1. CuInO2 (space group P3m1), +1% strain applied along the [0001] axis: PET-OMAD-S (machine-learned potential) volume 13.7 Å^3/atom [lab value: unstrained CuInO2 (R-3m): volume 13.60 Å³/atom (diffraction)]